Ga1 In1 O6 Zn3 [R3m, #160], under 12 GPa pressure by GGA-PBEsol → atomic volume 11.1 Å3/atom
WMoS3Te [P3m1], +3% biaxial strain in the (0001) plane by PBE+D3(BJ) → atomic volume 19.8 Å3/atom
Al1 Ru2 Ti1 [P4/mmm, #123] by SevenNet-l3i5 (machine-learned potential) → atomic volume 14.2 Å3/atom
ordered Cd0.2Zn0.8S [R3m, #160], uniaxial strain ∥ [0001]: +1% by Stillinger-Weber (force field) → atomic volume 20.8 Å3/atom
TlGaSe2 [I4/mcm] by LDA → atomic volume 24.2 Å3/atom; vs measured: volume = 26.01 Å³/atom (diffraction)
rock-salt ZnO [Fm-3m, #225] by revPBE → atomic volume 10.4 Å3/atom; vs measured: ZnO (P63mc): volume = 11.80 Å³/atom (diffraction)
ordered Ba0.5Sr0.5Ti0.5Hf0.5O3 [I-4, #82], under biaxial strain of -1% in the (110) plane by PET-MAD-S 1.6 (machine-learned potential) → atomic volume 13.1 Å3/atom
trigonal Te [P3_221, #154], uniaxial strain ∥ [1-100]: -4.5% by r2SCAN+rVV10 → atomic volume 33.7 Å3/atom; vs measured: unstrained Te (P3221): volume = 33.77 Å³/atom (diffraction)
S1 Te2 Zn3 [Cmc2_1, #36] by GGA-PBEsol → atomic volume 24.7 Å3/atom
W2Mo2S3Se5 [P3m1], at 6 GPa by PBE+D3(BJ) → atomic volume 17.3 Å3/atom
RbGaO2 [Fd-3m], at 5 GPa by WC → atomic volume 18.4 Å3/atom
S5 Ta1 V1 [I4mm, #107] by PET-MAD-S 1.6 (machine-learned potential) → atomic volume 31.6 Å3/atom
Al3 C5 Zr3 [P6_3/mmc, #194] by PET-MAD-S 1.6 (machine-learned potential) → atomic volume 12.2 Å3/atom
ThGeO4 [I41/amd] by r2SCAN+rVV10 → atomic volume 14.3 Å3/atom; vs measured: volume = 14.24 Å³/atom (diffraction)
Ba2 La1 Nb1 O6 [Fm-3m, #225] by GGA-PBEsol → atomic volume 16.1 Å3/atom; vs measured: Ba2 La1 Nb1 O6 (C2/m): volume = 15.61 Å³/atom (300 K, diffraction)
In1 La1 Sb1 [I4_1md, #109] by r2SCAN+rVV10 → atomic volume 30.7 Å3/atom
Al1 In1 Mg2 O5 [P6_3/mmc, #194] by GGA-PBEsol → atomic volume 11.4 Å3/atom
ordered Hf0.75Ti0.25Te2 [P2/m, #10], under biaxial strain of +1.5% in the (001) plane by PBE+D3(BJ) → atomic volume 28.2 Å3/atom
ordered Si0.5Sn0.5 [Pmma, #51] by GGA-PBE → atomic volume 27.7 Å3/atom
Co2 Pd1 [Immm, #71], under biaxial strain of -1.5% in the (001) plane by GGA-PBEsol → atomic volume 11.8 Å3/atom
O2 Ti1 [P4_2/nmc, #137], under 6 GPa pressure by SevenNet-0+D3(BJ) (machine-learned potential) → atomic volume 9.4 Å3/atom; vs measured: O2 Ti1 (P42/mnm) at ambient pressure: volume = 10.38 Å³/atom (diffraction)
LuPtSn [P-62m] by PET-OMat-S (machine-learned potential) → atomic volume 21.2 Å3/atom
Al1 Ga1 In4 P6 [Pm, #6], uniaxial strain ∥ [100]: +3% by GGA-PBE → atomic volume 24.8 Å3/atom
F1 N1 Sr2 [R-3m, #166] by SevenNet-0 (machine-learned potential) → atomic volume 19.4 Å3/atom
Co2 In1 Ni1 [I4/mmm, #139] by GGA-PBE → atomic volume 13.2 Å3/atom
As1 O4 Sc1 [I-4, #82] by GGA-PBEsol (remark: doubtful) → atomic volume 22.7 Å3/atom
ordered Hf0.5Ti0.5Sn0.5Si0.5O4 [I-4m2, #119], under 8 GPa pressure by r²SCAN → atomic volume 11.0 Å3/atom
In3BN4 [Pm] by GGA-PBE → atomic volume 13.3 Å3/atom
Mo2 S8 Ta1 W1 [Pmm2, #25], uniaxial strain ∥ [001]: -1.6% by PBE+D3(BJ) → atomic volume 17.4 Å3/atom
Mo1 S4 V1 [P-6m2, #187], under 1.5 GPa pressure by vdW-DF-cx → atomic volume 16.7 Å3/atom
O3 W1 [P-42_1m, #113] by GGA-PBE → atomic volume 14.3 Å3/atom; vs measured: O3 W1 (P21/c): volume = 13.22 Å³/atom (diffraction)
Au1 Cs2 F6 Pt1 [Fm-3m, #225] by PW91 → atomic volume 18.6 Å3/atom